{"compound": "monoclinic InCoV₄CaSi", "space_group": "C2/m", "method": "r2SCAN", "maximum local magnetic moment [Bohr magnetons]": 1.03, "saturation magnetic polarisation Js [T]": 0.00, "magnitude of the spin polarization at the Fermi level [%]": 0.00, "E(lowest non-FM order) − E(FM) [meV per magnetic atom]": -9}
{"compound": "tetragonal Al₂Cu₂NiMn", "space_group": "P4/mmm", "method": "r2SCAN", "enthalpy of formation [eV atom⁻¹]": -0.34}
{"compound": "cubic NiCe", "space_group": "Fd-3m", "system": "nonmagnetic calculation", "method": "r2SCAN", "enthalpy of formation [eV atom⁻¹]": -0.09, "observed": "NiCe (Cmcm): formation enthalpy -60.6 kJ/mol, or -0.314 eV/atom (powder, high-temperature direct synthesis calorimetry)"}
{"compound": "alpha-iron(321) slab", "method": "r2SCAN", "work function φ [eV]": 4.27, "observed": "Fe (bcc, Im-3m): work function 4.68 eV (He I UPS)"}
{"compound": "NiPd3Cu2", "space_group": "P-3m1", "system": "double counting: fixed, bands: r2scan, kelvin: 600", "method": "r²SCAN+DMFT at 600 K with a fixed double counting, paramagnetic", "Eg (DMFT, paramagnetic) [eV]": 0.0, "largest PM-state long-lived site magnetic moment along one axis calculated with DMFT [Bohr magnetons]": 0.70, "largest DMFT instantaneous local moment m_inst along the spin quantisation axis [Bohr magnetons]": 1.04}
{"compound": "LaHg2", "space_group": "P63/mmc", "method": "r2SCAN", "magnetic moment per atom [μB per atom]": 0.00}
{"compound": "rhombohedral ReMo₂Ba₄O₁₂", "space_group": "R-3m", "method": "r²SCAN+U", "magnetic moment per atom [μB per atom]": 0.00}
{"compound": "tetragonal Pd₂ZnSiO₅", "space_group": "P4/nmm", "method": "r2SCAN", "magnetic moment per atom [μB per atom]": 0.00}